Formula, Space group, Method, Magnetic moment per atom [Bohr magnetons per atom], measured
Pu4Se3S, Pm-3m, r2SCAN meta-GGA, 2.88, -
chromium silicon telluride, No. 148, rSCAN, 0.60, "saturation moment per atom = 0.6 μB (layered van der Waals honeycomb, single crystal, 2 K, isothermal magnetization)"